crystal & space group & system & functional & remark & result & expt. \\
\hline
SnPb$_{2}$SeTe$_{2}$ & Imm2 & - & GGA-PBEsol & doubtful: it includes the strain energy of another functional's geometry & formation energy -0.36 eV per atom & - \\
CaCuGaP$_{2}$ & I$\bar{4}$m2 & - & GGA-PBEsol & - & density 4.437 g/cm³; mean distance to the nearest neighbour 2.562 Å; lattice constant a 3.754 Å; lattice constant c 12.49 Å; mean distance from the Ca site to its 8 nearest neighbours 3.090 Å & - \\
AlBN$_{2}$ & P$\bar{6}$m2 & - & LDA & - & calculated band gap 2.34 eV & - \\
CoFe & R-3m & - & r²SCAN & - & density of states within about 0.4 eV of the Fermi level 0.962 states/eV per atom; largest spin moment on one atom 2.381 μB & CoFe (Pm-3m): ordered moment = 2.9 μB (for Fe) \\
TiNbRu2 & P4/mmm & - & WC & doubtful: it includes the strain energy of another functional's geometry & formation energy -0.46 eV per atom & - \\
MgSiN$_{2}$ (magnesium silicon nitride) & P3m1 & - & MACE-MPA-0 (machine-learned potential) & - & formation energy -0.88 eV per atom & - \\
TaP (tantalum monophosphide) & P$\bar{6}$m2 & using the MoP cell parameters & vdW-DF-C09 & without LO-TO splitting & highest zone-center phonon 420 cm⁻¹ & unstrained TaP (non-centrosymmetric body-centred tetragonal (NbAs type), I41md): highest zone-centre phonon = 410.9 cm⁻¹ (single crystal, 300 K, polarized micro-Raman) \\
ScCoO$_{3}$ & P4mm & at 3 GPa & WC & doubtful & spin polarisation near the Fermi level -47.43 % & - \\
Ag$_{3}$CuI$_{4}$ & P$\bar{4}$3m & +2.4% (110) biaxial strain & HSE03 & - & calculated band gap 2.15 eV & - \\
Ga$_{4}$NPAs$_{2}$ & P$\bar{4}$2m & 100% unlike-species pairs, Imm2 ordering & PET-OMat-S (machine-learned potential) & - & formation energy -0.23 eV per atom & - \\
GeS$_{2}$ (germanium disulphide) & Ibam & +2.4% (001) biaxial strain & r2SCAN+D3(BJ) & - & calculated smallest direct gap 2.421 eV & - \\
zinc-blende SiGe & - & - & GFN1-xTB (tight binding) & - & shear modulus (Hill average) 39.00 GPa; Young's modulus (Hill average) 99.98 GPa; elastic constant C11 114.3 GPa; elastic constant C12 57.39 GPa; elastic constant C44 48.16 GPa & - \\
HfZrO$_{4}$ (hafnium zirconate) & P$\bar{4}$m2 & under uniaxial strain of -1.6% in the [110] direction & GGA-PBEsol & - & volume 10.8 Å³ per atom & - \\
LuAlO3 & R-3c & - & PBE0 & - & calculated band gap 7.71 eV & - \\
MnSiO$_{3}$ (manganese(II) metasilicate) & R$\bar{3}$ & - & rigid-ion Morse (force field) & - & lowest optical phonon at the zone centre (negative if imaginary) 161.8 cm⁻¹ & - \\
WMoSe4 & P-6m2 & - & rev-vdW-DF2 & - & lowest optical phonon at the zone centre (negative if imaginary) 24.06 cm⁻¹ & - \\
FeCoB & Cm & +0.8% uniaxial strain along [010] & GGA-PBEsol & - & density of states within about 0.4 eV of the Fermi level 0.880 states/eV per atom; spin polarisation near the Fermi level -31.41 %; largest spin moment on one atom 1.957 μB; energy relative to the unstrained cell 0.513 meV/atom; uniaxial stress, positive in tension 2.292 GPa & - \\
PbSiCl$_{6}$ & C2 & under uniaxial strain of -1.2% in the [100] direction & HSE06@PBE & - & calculated band gap 4.55 eV & - \\
Ag6AlSb & Pmm2 & -1% uniaxial strain along [010] & PET-OMAD-S (machine-learned potential) & - & energy relative to the unstrained cell 0.360 meV/atom; uniaxial stress, positive in tension -0.659 GPa & - \\
rock-salt zinc monosulfide & - & - & r²SCAN & doubtful: the gap is so narrow that the bands may be crossed or inverted & calculated band gap 0.14 eV & ZnS (zinc blende, F-43m): band gap = 3.68 eV (direct, bulk) \\
Pt$_{2}$Au$_{2}$CdGe & P$\bar{6}$m2 & - & r²SCAN & - & density of states within about 0.2 eV of the Fermi level 0.373 states/eV per atom & - \\
SnSiC$_{2}$ & P3m1 & 25% unlike-species pairs, P3m1 ordering & HSE & - & calculated band gap 1.86 eV & - \\
AgInAsCl & I212121 & -1% biaxial strain in the (001) plane & optB88-vdW & - & volume 28.5 Å³ per atom & - \\
NiSe (nickel monoselenide) & - & 2D form, +1% in-plane biaxial strain & GGA-PBE & - & work function 4.66 eV & - \\